## InAlSe2 in C2/m, on the lattice of InAlS2
LDA results
calculated band gap E_g: 0.00 eV

## Mg2BrI3 in Pm, No. 6, +1.5% [010] uniaxial strain
HLE17 results
calculated band gap E_g: 4.50 eV

## BeZnSTe in R3m, No. 160, +1.6% [0001] uniaxial strain
DD-RSH-CAM results
calculated band gap E_g: 1.79 eV

## MgZnO2 in R3m
PBEsol results
calculated band gap E_g: 1.63 eV
lab value: MgZnO2 (alloy, P63mc): band gap 4.5 eV (film)

## In2O3 in Pbcn, No. 60, biaxially strained by +4.5% in the (001) plane, cell otherwise fixed
HSE06 results
calculated band gap E_g: 1.82 eV
lab value: unstrained In2O3 (cubic bixbyite, Ia-3): band gap 2.7 eV (single crystal, photoemission)

## zinc-blende CdTe, +1% [001] uniaxial strain
HSE06 results
calculated band gap E_g: 1.49 eV
lab value: unstrained CdTe (zinc blende, F-43m): band gap 1.5 eV

## HP3-SiS2
PBEsol0 results
calculated band gap E_g: 4.83 eV

## GaAlSSe2 in Cc, No. 9, -3% equibiaxial strain in (001)
PBE0-1/3 results
calculated band gap E_g: 4.59 eV

## YGe2 in P21/m, No. 11
r2SCAN+SOC results
calculated band gap E_g: 0.00 eV
lab value: YGe2 (phase not stated): band gap 0 eV (a metal, no gap)

## Al2GeS in I-42d, No. 122, -1.5% equibiaxial strain in (110)
PBE0+SOC results
calculated band gap E_g: 2.36 eV

## BaSr2In in I4/mmm
r2SCAN+SOC results
calculated band gap E_g: 0.00 eV

## Cd3Pt4Zn in I4/mmm, No. 139
r2SCAN results
calculated band gap E_g: 0.00 eV

## Ca2Au3 in P-3m1, No. 164, at the lattice parameters of Ca2Cu3
HSE06 results
calculated band gap E_g: 0.00 eV

## MgZn2O3 in I4/mmm, No. 139, at 6 GPa
HSE06 results
calculated band gap E_g: 3.57 eV
lab value: MgZn2O3 (alloy, P63mc): band gap 3.99 eV (film, optical transmission)

## SrCa2P2 in P-3m1
HSE06 results
calculated band gap E_g: 2.35 eV

## LaFe2Si in C2/m, No. 12
HSE06 results
calculated band gap E_g: 0.00 eV